According to DFT-PBE, ordered GaP0.5As0.5 in P3m1 (under 4.5 GPa) has a calculated minimum direct energy gap of 0.944 eV. Experimentally, GaP0.5As0.5 (alloy, F-43m) has a smallest direct gap of 2.04 eV (polycrystal, 1e+17 carriers per cm³, 300 K, electroreflectance).
According to DFT-PBEsol, pentlandite Co9S8 (-2% biaxial strain parallel to (001)) has an atomic volume of 12.9 Å³ per atom. Measurements on unstrained Co9S8 (Fm-3m) find a volume of 14.39 Å³/atom (diffraction).